| compound | space group | case | method | remark | result | measured |
|---|---|---|---|---|---|---|
| PdRb2S4Se2 | P4_2/m | - | r2SCAN+rVV10 | - | mass density 3.91 g/cc; ΔE vs. competing phases 35 meV/atom; E_coh 3.28 eV/atom | - |
| CeSi2 | I4_1/amd | - | BEEF-vdW | - | mass density 5.44 g/cc; electronic DOS g(E_F) 1.64 per eV per atom | density 5.31 g/cm³ (tetragonal, 298 K) |
| O3Y2 | R-3 | - | r²SCAN | - | net magnetization 0.00 Bohr magnetons per atom | - |
| CaF2P2Si2 | P3m1 | temperature: 300 | Boltzmann equation in PET-MAD, on a structure that the potential relaxed and DFT didn't | - | average κ_L at 300 K (MLIP, BTE) 11.66 W/(m K); BTE-calculated κ_latt in the direction of easiest heat flow at 300 K (ML interatomic potential) 17.00 W/(m K); smallest principal value of the MLIP-based BTE lattice thermal conductivity tensor at 300 K 0.98 W/(m K); ratio of largest to smallest principal lattice thermal conductivity at 300 K from the phonon Boltzmann equation with a machine-learnt potential 17.41; direction-averaged LTC in the isotopically pure limit at 300 K (MLP-based phonon BTE) 11.84 W/(m K); mean relative phonon linewidth at 300 K (BTE, machine-learning potential) 5.1 % | - |
| Cr3N2 | I4/mmm | - | GGA-PBE | - | E_form -0.34 eV/atom | - |
| Ca2Ir2Si | C2/c | - | r²SCAN | - | mean atomic volume 20.2 Å³ per atom | volume 20.21 Å³/atom (diffraction) |
| CdZn3Se4 | P-43m | - | r²SCAN | - | calculated band gap 1.57 eV | CdZn3Se4 (alloy, F-43m): band gap 2.46 eV (film, 15 K, photoluminescence) |
| CuO | P4_2/mmc | - | r²SCAN | - | current spin polarization along the optimal direction 0.0 %; maximum altermagnetic splitting ΔE_max 0.00 eV; mean altermagnetic band splitting 0.000 eV; stabilization energy of the best altermagnetic state over the best non-altermagnetic state -16.8 meV per magnetic atom | - |
| Ag3KS3Tl2 | P2_1/m | - | HSE | - | calculated smallest valence-to-conduction band separation at the same k-point 1.67 eV | - |
| CoHO2 | Pnma | spin-paired calculation | r2SCAN+U | - | mass density 5.28 g/cc | CoHO2 (R-3m): density 4.72 g/cm³ |
| BaO3Si | P2_12_12_1 | - | r²SCAN | - | bulk modulus B_0 61 GPa | - |
| Au4Ga2Sc3 | Amm2 | - | r²SCAN | - | E_form -0.79 eV/atom | - |
| BNi3Si2Ta3 | P-62m | - | r²SCAN | - | E_form -0.51 eV/atom | - |
| KF | Fm-3m | no spin | r2SCAN+rVV10 | - | mass density 2.62 g/cc; E_coh 3.87 eV/atom | KF (Fm-3m): cohesive energy 3.81 eV per atom; KF (cubic, Fm-3m): density 2.48 g/cm³ (298 K) |
| CsAgSiCl6 | P-421m | - | r2SCAN+rVV10 | - | E_form -1.49 eV/atom | - |
| K3(CO3)F | R-3c | - | r²SCAN | - | calculated smallest valence-to-conduction band separation at the same k-point 4.68 eV | - |
| AsO3Tl | R-3 | - | r²SCAN | - | E_form -1.22 eV/atom | - |
| Mn2O3 | Pmma | - | r²SCAN | - | G-modulus 64 GPa; E-modulus 172 GPa | - |
| K3O15W5 | P4/mbm | - | r²SCAN | - | mean atomic volume 12.8 Å³ per atom | - |
| WZ AlAs | - | - | HSE | - | calculated smallest valence-to-conduction band separation at the same k-point 2.56 eV | AlAs (zinc blende, F-43m): smallest direct gap 3.03 eV (300 K) |
| Ti3Rh | Fm-3m | - | GGA-PBE | - | calculated band gap 0.00 eV | - |
| CMnN2 | Fdd2 | transition: Néel | r2SCAN linear response | - | Weiss temperature from linear-response exchange parameters -593 K | - |
| F6TiTl3 | Immm | - | r2SCAN+U | the magnetic order is undecided | maximum local magnetic moment 0.72 μB; magnetization 0.06 T; energy gain of the FM state over the most stable alternative spin configuration 0.0 meV per magnetic atom | - |
| β-SbO2 | C2/c | - | r2SCANh | - | mean atomic volume 12.7 Å³ per atom | volume 12.66 Å³/atom (diffraction) |